DFT results

| formula | space group | case | method | remark | calculated band gap [eV] | experiment |
|---|---|---|---|---|---|---|
| CaCo2SiSb | I4mm, #107 | +1.2% (001) biaxial strain | HSE06 | - | 0.00 | - |
| Pt2PdGe | Fmmm, #69 | - | HSE06 | - | 0.00 | - |
| cubic MgZrF6 | - | - | PBEsol | - | 6.94 | - |
| MgAl2S4 | P-42m, #111 | - | HSE06 | - | 4.06 | MgAl2S4 (Pnma): band gap 4.33 eV (single crystal, 13 K, optical absorption) |
| TaTiSb | P4/nmm, #129 | using the HfTiSb cell parameters | PBEsol | - | 0.00 | - |
| Pb4Be2S3Se3 | C2/m | - | HSE06 | - | 1.14 | - |
| Zr3S4Se2 | P3m1, #156 | - | r²SCAN | - | 0.89 | - |
| MoRuNi2 | I-4m2 | - | WC | - | 0.00 | - |
| HfZr3 | Pmm2, #25 | - | HSE06 | - | 0.00 | - |
| HfSSe | P3m1, #156 | -3% (0001) biaxial strain | r²SCAN+D3(BJ) | doubtful: two programs disagree under rev-vdW-DF2 | 0.55 | - |
| InGaS3 | Cmc2_1, #36 | - | PBE0 | - | 3.46 | InGaS3 (P61): band gap 2.73 eV (imaging spectroscopic ellipsometry) |
| layered LiMoO2 | R-3m, #166 | under 6 GPa pressure | HSE12s | - | 0.00 | - |
| ScAl3N4 | Amm2 | at 10 GPa | HSE06 | - | 4.11 | - |
| Rh5Co | P4/mmm, #123 | - | optB88-vdW | - | 0.00 | - |
| BiSbGeO5 | Cm, #8 | +2.4% strain applied along the [001] axis | AM05 | - | 2.24 | - |
| TaRuAl | Imma, #74 | - | HSE06 | - | 0.00 | - |
| γ-Mg2GeO4 | - | +1.2% strain applied along the [001] axis | HSE06 | - | 5.16 | Mg2GeO4 (spinel, Fd-3m): optical gap 5.1 eV (film, spectroscopic ellipsometry) |
| TlGaSe2 | Pmn2_1, #31 | - | LDA | - | 0.18 | TlGaSe2 (monoclinic, C2/c): band gap 1.95 eV (indirect) |
| BaLaCuSe3 | Cmcm | on the lattice of BaYCuSe3 | HSE06 | - | 1.88 | - |
| Ge3P4 | Fd-3m, #227 | - | rev-vdW-DF2 | - | 0.00 | - |
| InAlB2N4 | Pm, #6 | using the GaAlB2N4 cell parameters | evGW@r²SCAN | - | 4.54 | - |
| SrIn2I4 | C2/m, #12 | - | DD-r²SCANH+SOC | - | 3.60 | - |
| CdHg3Te4 | I-42m, #121 | - | HSE06 | - | 0.28 | - |
| InVO4 | P2/c | on the lattice of InTaO4 | DD-r²SCANH | - | 3.10 | - |
| NbZn3Pt4 | I4/mmm, #139 | - | r²SCAN+SOC | - | 0.00 | - |
| VNO2F6 | Cmmm, #65 | under 4 GPa pressure | r²SCAN+D3(BJ) | - | 3.54 | - |
| Al2O3 | P6_3/mmc, #194 | under 8 GPa pressure | HSE06 | - | 6.50 | Al2O3 (α (sapphire), R-3c) at ambient pressure: band gap 8.8 eV |
| InScN2 | I-42d, #122 | using the InGaN2 cell parameters | evGW0@r²SCAN | - | 3.20 | - |
| SrBePH | P3m1 | - | TASK | - | 2.32 | - |
| CGe2Si5 | I-42m, #121 | - | HISS | - | 1.04 | - |
| Rb2NaGaI4 | P2/m, #10 | under 2 GPa pressure | HSE06 | - | 3.63 | - |
| YCu2Al | R-3m, #166 | - | HSEsol | - | 0.00 | - |